DFT results

With r2SCAN, we obtain for In6As5N in P31m a volume per atom of 25.8 Å3/atom.
With PBEsol, we obtain for InGaAl2Sb4 (indium gallium aluminum antimonide) in P1 (P1 order with 54% unlike pairs) a volume per atom of 30.4 Å3/atom.
With PBEsol, we obtain for LiSbO2 in C2/c a volume per atom of 12.4 Å3/atom.
With PBEsol, we obtain for monoclinic hafnium oxide in P2_1/c (+2.4% biaxial strain in the (001) plane) a volume per atom of 11.6 Å3/atom. In the lab, unstrained HfO2 (P21/c) shows a volume of 11.53 Å³/atom (diffraction).